First-principles data

- HfFe2Pd9 (space group P-3m1): vdW-DF-cx (remark: not the ground state) density of states within about 0.4 eV of the Fermi energy 0.866 states/eV per atom, electron spin polarization in an energy window around EF -40.12 %, largest on-site spin moment 3.332 Bohr magnetons
- CaWO4 (space group I41/a), pressurized to 6 GPa: PET-OMat-S (machine-learned potential) V/N 12.7 Å³ per atom; vs expt.: CaWO4 (I41/a) at ambient pressure: volume 13.03 Å³/atom (diffraction)
- CdSn2I6 (space group C2/m), -0.5% uniaxial strain parallel to [100]: rVV10 computed lowest direct bandgap 1.819 eV
- ReRh2 (space group Cmcm), at 7.5 GPa: DFT (r2SCAN) maximum distance from Rh to its first-shell neighbors 2.743 Å, (V − V0)/V0 -2.111 %
- Zr2MoRh (space group P4/mmm): DFT (PBEsol) V/N 17.6 Å³ per atom
- Lu2CrAuC (space group P4/mmm), at 4 GPa: SevenNet-0 (machine-learned potential) V/N 17.0 Å³ per atom
- CoNi4Al5 (space group P4/mmm): OFR2 density of states within about 0.2 eV of the Fermi energy 0.457 states/eV per atom
- ordered Mo0.5W0.5Au5 (space group C2/m): HISS V/N 17.6 Å³ per atom
- wurtzite BeS: rVV10 V/N 14.6 Å³ per atom
- HgGaAlSe4 (space group I-4): DFT (PBEsol) second-order elastic constant C33 55.57 GPa, second-order elastic constant C44 29.43 GPa, largest normal-mode wavenumber at the simulation cell's Brillouin-zone center 368.3 cm⁻¹, polycrystalline Poisson's ratio ν (Hill average) 0.266, aggregate compressional wave velocity VP 3.315 km/s, vt (polycrystal) 1.871 km/s
- CaHN (space group I4mm): PBEsol+D3(BJ) (remark: doubtful: it includes the strain energy of another functional's geometry) formation energy per atom -0.94 eV atom⁻¹
- SrTiCl6 (space group R-3m): DFT (r2SCAN) (remark: without LO-TO splitting) top zone-centre optical mode 337 cm⁻¹
- GaNbO4 (space group F-43m), +1.5% uniaxial strain along [110]: DFT (r2SCAN) (remark: without LO-TO splitting) top zone-centre optical mode 1027 cm⁻¹
- NbWGe (space group P-62m): hybrid DFT (HSE06) density of states within about 0.2 eV of the Fermi energy 0.248 states/eV per atom
- ordered Ge0.25Si0.75 (space group Pmmn), +3% equibiaxial strain in (001): MACE-MPA-0 (machine-learned potential) strain energy Es 14.24 meV atom⁻¹, mean in-plane stress (negative in compression) 3.557 GPa
- Ba3Ca2As4 (space group C2/m): PET-MAD-S 1.6 (machine-learned potential) formation energy per atom -1.33 eV atom⁻¹
- K2TiTaO6 (space group Fm-3m): DFT (r2SCAN) V/N 12.4 Å³ per atom
- TiSi3Ge4 (space group Pm): DFT-LDA density of states within about 0.2 eV of the Fermi energy 0.364 states/eV per atom
- γ-InSe (space group R3m), under +1.5% shear between [1-100] and [0001]: r²SCAN+D3(BJ) (remark: without LO-TO splitting) top zone-centre optical mode 228 cm⁻¹; vs expt.: unstrained InSe (gamma (layered), R3m): highest zone-centre phonon 227 cm⁻¹ (Raman)
- Ti2ZrS4Se2 (space group P3m1), -1% biaxial strain in the (0001) plane: r²SCAN+D3(BJ) (remark: without LO-TO splitting) top zone-centre optical mode 372 cm⁻¹
- Si3GeN4O2 (space group P1): hybrid DFT (HSE06) computed E_gap 5.93 eV
- ordered Ba0.5Sr0.5AlGaO4 (space group P-3), +0.5% equibiaxial strain in (0001): DFT (r2SCAN) (remark: without LO-TO splitting) top zone-centre optical mode 909 cm⁻¹
- Mg5HgO6 (space group C2/m): DFT (r2SCAN) V/N 10.3 Å³ per atom
- L12 Pt3Ag (space group Pm-3m), +2% uniaxial strain parallel to [110]: hybrid DFT (HSE06) wavenumber of the lowest-lying optical phonon at the Brillouin zone centre (negative if imaginary) 117.8 cm⁻¹
- Sc3In2GaN6 (space group P3m1): DFT-LDA (remark: doubtful: it includes the strain energy of another functional's geometry) formation energy per atom -1.13 eV atom⁻¹
- TiMoRu6 (space group P4/mmm): hybrid DFT (HSE06) (remark: doubtful: it includes the strain energy of another functional's geometry) formation energy per atom -0.12 eV atom⁻¹
- K2LiNbO4 (space group I-4): DFT (PBEsol) isotropic shear modulus μ (Hill approximation) 13.30 GPa, Hill-averaged Young's modulus 35.73 GPa, second-order elastic constant C11 81.76 GPa, second-order elastic constant C12 29.14 GPa, second-order elastic constant C13 33.97 GPa
- TiSb2Rh9 (space group P-3m1): DFT (PBEsol) formation energy per atom -0.38 eV atom⁻¹
- SrNi2Si2N (space group I4/mmm), uniaxial strain ∥ [100]: +3%, transverse dimensions constant: hybrid DFT (HSE06) density of states within about 0.2 eV of the Fermi energy 0.244 states/eV per atom, strain energy Es 6.138 meV atom⁻¹, stress along the uniaxial loading direction (positive for tension) 4.609 GPa
- WAl3 (space group P4/mmm): r²SCAN+rVV10 V/N 15.4 Å³ per atom
- NbPtAl2 (space group Cmmm): AM05 V/N 15.3 Å³ per atom
- MgPb2SnS4 (space group P2/m): hybrid DFT (HSE06) computed E_gap 0.19 eV